DFT results

At the PBE level, B$_2$SbP (P$\bar{4}$m2) shows a polycrystalline shear modulus in the Voigt-Reuss-Hill approximation of 112.5 GPa, a Young's modulus E in the Hill approximation of 258.3 GPa, a second-order elastic constant C$_{11}$ of 287.7 GPa, a second-order elastic constant C$_{12}$ of 16.07 GPa and a second-order elastic constant C$_{13}$ of 60.64 GPa.
At the rigid-ion Morse (force field) level, Sn$_3$SiO$_8$ (R$\bar{3}$) shows a polycrystalline shear modulus in the Voigt-Reuss-Hill approximation of 111.8 GPa, a Young's modulus E in the Hill approximation of 291.6 GPa, a second-order elastic constant C$_{11}$ of 448.6 GPa, a second-order elastic constant C$_{12}$ of 188.2 GPa, a second-order elastic constant C$_{13}$ of 124.1 GPa and a second-order elastic constant C$_{33}$ of 468.0 GPa.
At the SevenNet-l3i5 (machine-learned potential) level, Hf$_2$Nb$_2$TiC$_5$ (R3m) shows a polycrystalline shear modulus in the Voigt-Reuss-Hill approximation of 168.5 GPa, a Young's modulus E in the Hill approximation of 415.6 GPa, a second-order elastic constant C$_{11}$ of 476.0 GPa, a second-order elastic constant C$_{12}$ of 143.5 GPa, a second-order elastic constant C$_{13}$ of 161.4 GPa and a second-order elastic constant C$_{33}$ of 450.4 GPa.
According to PBEsol, cubic tungsten trioxide has a polycrystalline shear modulus in the Voigt-Reuss-Hill approximation of 130.6 GPa, a Young's modulus E in the Hill approximation of 333.0 GPa, an energy per atom referenced to the P6/mmm structure of -0.20 meV per atom, a VRH Poisson's ratio of 0.275 and a longitudinal acoustic velocity (polycrystalline average) of 7.770 km s⁻¹.
According to MACE-MPA-0 (machine-learned potential), Ti$_3$W$_9$Al$_4$ (C2) has a polycrystalline shear modulus in the Voigt-Reuss-Hill approximation of 108.4 GPa and a Young's modulus E in the Hill approximation of 280.8 GPa.
At the EAM (force field) level, WMo (Cmme) shows a polycrystalline shear modulus in the Voigt-Reuss-Hill approximation of 140.8 GPa, a Young's modulus E in the Hill approximation of 363.7 GPa, a VRH Poisson's ratio of 0.291, a longitudinal acoustic velocity (polycrystalline average) of 5.698 km s⁻¹, a polycrystalline transverse sound velocity of 3.093 km s⁻¹ and a Θ$_D$ (elastic) of 409.6 K.
At the MACE-MPA-0 (machine-learned potential) level, Al$_4$NPAs$_2$ (Cm) shows a polycrystalline shear modulus in the Voigt-Reuss-Hill approximation of 31.05 GPa, a Young's modulus E in the Hill approximation of 83.46 GPa, a VRH Poisson's ratio of 0.344, an empirical-model Hv of 4.688 GPa, a longitudinal acoustic velocity (polycrystalline average) of 6.252 km s⁻¹ and a polycrystalline transverse sound velocity of 3.049 km s⁻¹.
According to PET-OMat-S (machine-learned potential), PdNiAl4 (P4/mmm) has a polycrystalline shear modulus in the Voigt-Reuss-Hill approximation of 53.94 GPa, a Young's modulus E in the Hill approximation of 139.0 GPa, a second-order elastic constant C$_{11}$ of 208.9 GPa, a second-order elastic constant C$_{12}$ of 24.28 GPa, a second-order elastic constant C$_{13}$ of 82.75 GPa and a second-order elastic constant C$_{33}$ of 196.9 GPa.
According to MACE-MPA-0 (machine-learned potential), Pt$_3$In (Pm$\bar{3}$m) (on the lattice of Pt3Ag) has a polycrystalline shear modulus in the Voigt-Reuss-Hill approximation of 67.79 GPa, a Young's modulus E in the Hill approximation of 185.6 GPa, a second-order elastic constant C$_{11}$ of 293.4 GPa, a second-order elastic constant C$_{12}$ of 206.5 GPa, a second-order elastic constant C$_{44}$ of 91.39 GPa and a VRH Poisson's ratio of 0.369.
According to PBE, SnGe$_2$S$_3$ (P3m1) has a polycrystalline shear modulus in the Voigt-Reuss-Hill approximation of 21.94 GPa, a Young's modulus E in the Hill approximation of 54.91 GPa, a second-order elastic constant C$_{11}$ of 92.31 GPa, a second-order elastic constant C$_{12}$ of 25.50 GPa and a second-order elastic constant C$_{13}$ of 24.53 GPa.
At the PET-OMAD-S (machine-learned potential) level, PdAu$_7$ (Cmmm) shows a polycrystalline shear modulus in the Voigt-Reuss-Hill approximation of 25.71 GPa and a Young's modulus E in the Hill approximation of 73.37 GPa.
According to PBE, CsInMoWO$_8$ (P3m1) has a polycrystalline shear modulus in the Voigt-Reuss-Hill approximation of 13.55 GPa, a Young's modulus E in the Hill approximation of 33.73 GPa, a second-order elastic constant C$_{11}$ of 68.00 GPa, a second-order elastic constant C$_{12}$ of 31.49 GPa and a second-order elastic constant C$_{13}$ of 9.65 GPa.
According to PET-OMat-S (machine-learned potential), CrMoC$_2$ (P4/mmm) (on the lattice of CrTaC2) has a polycrystalline shear modulus in the Voigt-Reuss-Hill approximation of 115.2 GPa, a Young's modulus E in the Hill approximation of 283.8 GPa, a second-order elastic constant C$_{11}$ of 333.9 GPa, a second-order elastic constant C$_{12}$ of 103.0 GPa, a second-order elastic constant C$_{13}$ of 83.55 GPa and a second-order elastic constant C$_{33}$ of 380.7 GPa.
According to MACE-MPA-0 (machine-learned potential), WMoCo6 (P-6m2) has a polycrystalline shear modulus in the Voigt-Reuss-Hill approximation of 135.3 GPa, a Young's modulus E in the Hill approximation of 346.0 GPa, a second-order elastic constant C$_{11}$ of 459.0 GPa, a second-order elastic constant C$_{12}$ of 153.7 GPa, a second-order elastic constant C$_{13}$ of 155.8 GPa and a second-order elastic constant C$_{33}$ of 497.1 GPa.
According to MACE-MPA-0 (machine-learned potential), Li$_2$SnN$_2$ (P$\bar{3}$m1) has a polycrystalline shear modulus in the Voigt-Reuss-Hill approximation of 68.76 GPa, a Young's modulus E in the Hill approximation of 167.8 GPa, a second-order elastic constant C$_{11}$ of 226.9 GPa, a second-order elastic constant C$_{12}$ of 80.57 GPa, a second-order elastic constant C$_{13}$ of 47.19 GPa and a second-order elastic constant C$_{33}$ of 135.4 GPa.
At the PBEsol+U level, MgZnO$_2$ (Pmn2$_1$) shows a polycrystalline shear modulus in the Voigt-Reuss-Hill approximation of 46.25 GPa and a Young's modulus E in the Hill approximation of 124.5 GPa.
At the SevenNet-0 (machine-learned potential) level, ThMoB$_4$ (Cmmm) shows a polycrystalline shear modulus in the Voigt-Reuss-Hill approximation of 76.37 GPa, a Young's modulus E in the Hill approximation of 203.0 GPa, a VRH Poisson's ratio of 0.329, a longitudinal acoustic velocity (polycrystalline average) of 5.774 km s⁻¹, a polycrystalline transverse sound velocity of 2.915 km s⁻¹ and a Θ$_D$ (elastic) of 431.9 K.
At the MACE-MPA-0 (machine-learned potential) level, RuNiSi$_2$ (P2$_1$) shows a polycrystalline shear modulus in the Voigt-Reuss-Hill approximation of 85.29 GPa, a Young's modulus E in the Hill approximation of 223.9 GPa, a VRH Poisson's ratio of 0.313, a longitudinal acoustic velocity (polycrystalline average) of 6.517 km s⁻¹, a polycrystalline transverse sound velocity of 3.403 km s⁻¹ and a Θ$_D$ (elastic) of 492.8 K.
As measured, ZnO (P63mc) has a shear modulus of 45 GPa (wurtzite), a Young's modulus of 127 GPa (ceramic, 298 K, extrapolated to zero porosity), a Poisson's ratio of 0.358 (single crystal), a longitudinal speed of sound of 6.4 km/s (300 K) and a transverse speed of sound of 2945 m/s (wurtzite). At the SevenNet-l3i5+D3(BJ) (machine-learned potential) level, wurtzite zinc oxide shows a polycrystalline shear modulus in the Voigt-Reuss-Hill approximation of 37.18 GPa, a Young's modulus E in the Hill approximation of 102.3 GPa, an energy per atom referenced to the P42/mnm structure of -35.59 meV per atom, a VRH Poisson's ratio of 0.376, a longitudinal acoustic velocity (polycrystalline average) of 5.805 km s⁻¹ and a polycrystalline transverse sound velocity of 2.586 km s⁻¹.
At the SevenNet-l3i5 (machine-learned potential) level, ZrTaSe2Te2 (P2/m) (remark: doubtful: it relaxed to a cell whose proportions differ from the given one's by over 8%) shows a polycrystalline shear modulus in the Voigt-Reuss-Hill approximation of 8.91 GPa and a Young's modulus E in the Hill approximation of 21.02 GPa.
According to EAM (force field), Co3Pd2Ni2 (R3m) has a polycrystalline shear modulus in the Voigt-Reuss-Hill approximation of 55.69 GPa, a Young's modulus E in the Hill approximation of 149.7 GPa, a second-order elastic constant C$_{11}$ of 255.0 GPa, a second-order elastic constant C$_{12}$ of 122.7 GPa, a second-order elastic constant C$_{13}$ of 104.1 GPa and a second-order elastic constant C$_{33}$ of 270.2 GPa.
Experiment gives SnTe (Fm-3m) a shear modulus of 20.8 GPa (isotropic average of measured elastic constants) and a Young's modulus of 51.2 GPa (ultrasonic pulse echo). At the PBEsol level, rhombohedral tin telluride shows a polycrystalline shear modulus in the Voigt-Reuss-Hill approximation of 30.84 GPa, a Young's modulus E in the Hill approximation of 75.91 GPa, a second-order elastic constant C$_{11}$ of 86.80 GPa, a second-order elastic constant C$_{12}$ of 18.83 GPa, a second-order elastic constant C$_{13}$ of 35.53 GPa and a second-order elastic constant C$_{33}$ of 69.48 GPa.
At the PET-OMat-S (machine-learned potential) level, Ta$_2$TiNbO$_8$ (Imm2) shows a polycrystalline shear modulus in the Voigt-Reuss-Hill approximation of 92.44 GPa and a Young's modulus E in the Hill approximation of 243.3 GPa.
At the PBEsol+U level, KLaZr2O6 (P4/mmm) shows a polycrystalline shear modulus in the Voigt-Reuss-Hill approximation of 86.34 GPa, a Young's modulus E in the Hill approximation of 220.9 GPa, a second-order elastic constant C$_{11}$ of 309.9 GPa, a second-order elastic constant C$_{12}$ of 69.57 GPa and a second-order elastic constant C$_{13}$ of 100.6 GPa.
According to MEAM (force field), MnCoFe6 (Pmm2) has a polycrystalline shear modulus in the Voigt-Reuss-Hill approximation of 53.96 GPa and a Young's modulus E in the Hill approximation of 146.8 GPa.
According to PET-OMat-S (machine-learned potential), CoRhIr$_2$Cu$_2$ (Pmm2) has a polycrystalline shear modulus in the Voigt-Reuss-Hill approximation of 90.07 GPa, a Young's modulus E in the Hill approximation of 235.0 GPa, a VRH Poisson's ratio of 0.305, a longitudinal acoustic velocity (polycrystalline average) of 4.744 km s⁻¹, a polycrystalline transverse sound velocity of 2.514 km s⁻¹ and a Θ$_D$ (elastic) of 355.1 K.
At the PET-OMat-S (machine-learned potential) level, RuCo$_2$NiSi$_8$ (R3m) shows a polycrystalline shear modulus in the Voigt-Reuss-Hill approximation of 46.64 GPa, a Young's modulus E in the Hill approximation of 126.7 GPa, a second-order elastic constant C$_{11}$ of 204.9 GPa, a second-order elastic constant C$_{12}$ of 111.5 GPa, a second-order elastic constant C$_{13}$ of 122.9 GPa and a second-order elastic constant C$_{33}$ of 225.5 GPa.
According to PET-MAD-S 1.6 (machine-learned potential), InGa$_3$Al$_2$Sb$_6$ (Cm) has a polycrystalline shear modulus in the Voigt-Reuss-Hill approximation of 25.86 GPa and a Young's modulus E in the Hill approximation of 65.72 GPa.
According to PET-OMat-S (machine-learned potential), BAl$_2$As$_2$Sb (P3m1) has a polycrystalline shear modulus in the Voigt-Reuss-Hill approximation of 32.18 GPa, a Young's modulus E in the Hill approximation of 82.96 GPa, a second-order elastic constant C$_{11}$ of 95.46 GPa, a second-order elastic constant C$_{12}$ of 41.85 GPa, a second-order elastic constant C$_{13}$ of 43.78 GPa and a second-order elastic constant C$_{33}$ of 153.3 GPa.
At the SevenNet-0 (machine-learned potential) level, Sr2HfPbO6 (Fm-3m) shows a polycrystalline shear modulus in the Voigt-Reuss-Hill approximation of 44.03 GPa, a Young's modulus E in the Hill approximation of 119.0 GPa, a second-order elastic constant C$_{11}$ of 255.5 GPa, a second-order elastic constant C$_{12}$ of 72.67 GPa and a second-order elastic constant C$_{44}$ of 25.70 GPa.
At the PET-MAD-S 1.6 (machine-learned potential) level, copper germanide (Pm$\bar{3}$m) shows a polycrystalline shear modulus in the Voigt-Reuss-Hill approximation of 39.25 GPa, a Young's modulus E in the Hill approximation of 106.1 GPa, a second-order elastic constant C$_{11}$ of 155.5 GPa, a second-order elastic constant C$_{12}$ of 101.8 GPa, a second-order elastic constant C$_{44}$ of 50.67 GPa and a VRH Poisson's ratio of 0.352.
According to PET-OMAD-S (machine-learned potential), HfWC$_2$ (P4/mmm) (on the lattice of HfTiC2) has a polycrystalline shear modulus in the Voigt-Reuss-Hill approximation of 147.5 GPa, a Young's modulus E in the Hill approximation of 377.5 GPa, a second-order elastic constant C$_{11}$ of 481.2 GPa, a second-order elastic constant C$_{12}$ of 241.0 GPa, a second-order elastic constant C$_{13}$ of 131.5 GPa and a second-order elastic constant C$_{33}$ of 596.3 GPa.